First-principles data

With DFT (r2SCAN), we obtain for LuSe4Ta (No. 13) (at 0.5 GPa) a volume of 24 A^3/atom.
With DFT (PBEsol), we obtain for AlCoCu (No. 107) (+1.5% uniaxial strain parallel to [100]) a volume of 12 A^3/atom.
With r2SCAN+rVV10, we obtain for Ti2NbPt (Ama2) a volume of 16 A^3/atom.
With r2SCAN+rVV10, we obtain for Cl6CrInSn (No. 143) a volume of 25 A^3/atom.
With DFT (PBEsol), we obtain for ordered SnSe0.8Te0.2 (No. 139) a volume of 27 A^3/atom.
In the lab, ZrMo2O8 (C2/c) shows a volume of 13.00 Å³/atom (diffraction). Calculations on zirconium molybdate (No. 164) with PET-OMAD-S+D3(BJ) (machine-learned potential) yield a volume of 16 A^3/atom.
Calculations on Al4Co2CuRu (No. 166) with DFT (LDA) yield a volume of 12 A^3/atom.
With LDA+U, we obtain for Bi4Co3IrTi4 (No. 215) a volume of 18 A^3/atom.
With PET-OMat-S (machine-learned potential), we obtain for Ag2Al4CuIr (No. 156) a volume of 16 A^3/atom.
Calculations on Zr5Ru4In (P4/mmm) (+2.4% uniaxial strain along [100]) with PET-OMAD-S (machine-learned potential) yield a volume of 18 A^3/atom.
With DFT (r2SCAN), we obtain for Co3Ni5Al4 (P3m1) a volume of 11 A^3/atom.
Calculations on Ge7Si2Sn3 (No. 8) with DFT (r2SCAN) yield a volume of 25 A^3/atom.
Calculations on AuC2GeW4 (No. 187) with DFT (LDA) yield a volume of 13 A^3/atom.
With MACE-MPA-0 (machine-learned potential), we obtain for MgIrAgIn (P-42m) a volume of 17 A^3/atom.
With DFT (r2SCAN), we obtain for MoRu2Si3Zr3 (No. 38) (-0.5% uniaxial strain parallel to [001]) a volume of 16 A^3/atom.
With hybrid DFT (HSE06), we obtain for As2NiTi6 (No. 189) a volume of 15 A^3/atom.
With SevenNet-l3i5 (machine-learned potential), we obtain for AlBaFO4Sr2 (No. 140) ((110) in-plane biaxial strain of -2.4%) a volume of 15 A^3/atom.
With hybrid DFT (HSE06), we obtain for BeMg3N2O (No. 123) a volume of 10 A^3/atom.
With SevenNet-l3i5 (machine-learned potential), we obtain for Cr6Ti7 (No. 166) a volume of 14 A^3/atom.
Calculations on CdHg3Te7Zn3 (No. 160) ((0001) in-plane biaxial strain of -1.2%) with Stillinger-Weber (force field) yield a volume of 31 A^3/atom.
Calculations on GeIO6Sc (No. 149) with MS-B86bl (remark: doubtful: the cell's symmetry or starting geometry may have kept it from a lower structure) yield a volume of 14 A^3/atom.
With DFT (PBEsol), we obtain for B2CoGaO6 (No. 148) (ISPIN = 1) a volume of 8 A^3/atom.
Calculations on FePbSn (No. 46) (ISPIN = 1) with DFT (PBEsol) yield a volume of 19 A^3/atom.
With r2SCAN+rVV10, we obtain for WSn2S5Se (P3m1) a volume of 22 A^3/atom.